DFT results

formula & space group & system & measured & method & remark & result \\
\hline
Ti4Mn & I4/m & - & - & SevenNet-l3i5 (machine-learned potential) & without LO-TO splitting & highest Γ-point phonon frequency 258 1/cm \\
AgC4N3 & Ima2, no. 46 & - & - & DFT-LDA & doubtful: it includes the strain energy of another functional's geometry & formation energy per atom 0.53 eV/atom \\
Zr4InB2S & P-6m2, no. 187 & - & - & hybrid DFT (HSE06) & - & N(E) within ~0.2 eV of EF 0.365 states/eV per atom \\
AgGaS2 & R-3m, no. 166 & - & AgGaS2 (I-42d): electronic permittivity = 5.7 (optical reflectivity); AgGaS2 (chalcopyrite, I-42d): refractive index = 2.4 & DFT (r2SCAN) & - & lowest zone-center optical phonon frequency (negative if imaginary) 54.56 1/cm; average ε∞ 7.360; directionally averaged long-wavelength refractive index 2.713 \\
CsRb3Pb4I12 & Pm, no. 6 & - & - & r2SCANh+SOC & - & computed band gap 2.56 eV \\
Mg2YSi2 & P4/mmm, no. 123 & +0.8% biaxial strain parallel to (001) & - & SCAN & - & N(E) within ~0.2 eV of EF 0.311 states/eV per atom \\
LaRh2PtB & P4/mmm, no. 123 & - & - & r2SCAN-L & - & average volume per atom 16.1 Å³/atom \\
Mg3Se2Te & I-4m2 & - & - & PET-OMat-S+D3(BJ) (machine-learned potential) & without LO-TO splitting & highest Γ-point phonon frequency 313 1/cm \\
Mo2NiRh & Cmmm, no. 65 & - & - & DFT (r2SCAN) & - & resistivity ρ at 300 K 17.4 μΩ cm \\
Ta2WCN2 & Pm, no. 6 & fixed Ta2NbCN2 cell & - & DFT (r2SCAN) & - & N(E) within ~0.2 eV of EF 0.136 states/eV per atom; Drude plasma energy ħω_p averaged over directions 3.198 eV; direction-averaged ρλ 32.21 10⁻¹⁶ Ω m² \\
Ba2AlGa3Te8 & P-42m, no. 111 & - & - & HISS & doubtful & hole eff. mass (directional harmonic avg.) 0.324 mₑ \\
Be3ZnSeTe3 & R3m & - & - & hybrid DFT (HSE06) & - & computed min. direct gap 2.465 eV \\